## CaMg2Bi2 (space group P-3m1)
DFT (r2SCAN) results
cell volume per atom: 30.1 A^3/atom
experimental value: volume 29.57 Å³/atom (173 K, diffraction)

## GaAlBN3 (space group Imm2)
MACE-MPA-0 (machine-learned potential) results
cell volume per atom: 9.2 A^3/atom

## Ti2RuMoN2 (space group Imm2)
HISS results
cell volume per atom: 11.3 A^3/atom

## Cd2Hg2ZnS5 (space group R3m), +1.5% biaxial strain in the (0001) plane
DFT (r2SCAN) results
cell volume per atom: 24.9 A^3/atom

## CoAsO4 (space group C2/m), at 6 GPa
r2SCAN+D3(BJ) results
cell volume per atom: 9.4 A^3/atom

## CsNa2Sb (space group R-3m)
DFT-PBEsol results
cell volume per atom: 37.3 A^3/atom

## Cs2KAu3Br6 (space group C2/m)
PET-OMat-S+D3(BJ) (machine-learned potential) results
cell volume per atom: 50.9 A^3/atom

## Nb2VMn (space group Fm-3m)
HSEsol results
cell volume per atom: 14.3 A^3/atom

## Ti2VMo2 (space group R-3m)
PET-MAD-S 1.6 (machine-learned potential) results
cell volume per atom: 15.6 A^3/atom

## InAlSe2Te (space group Cm), -0.8% biaxial strain in the (001) plane
r2SCAN+rVV10 results
cell volume per atom: 25.8 A^3/atom

## GaAsSSe3 (space group P1)
hybrid DFT (HSE06) results
cell volume per atom: 27.6 A^3/atom

## Mg2Cd2Se2TeS (space group P1)
r2SCAN+D4 results
cell volume per atom: 27.8 A^3/atom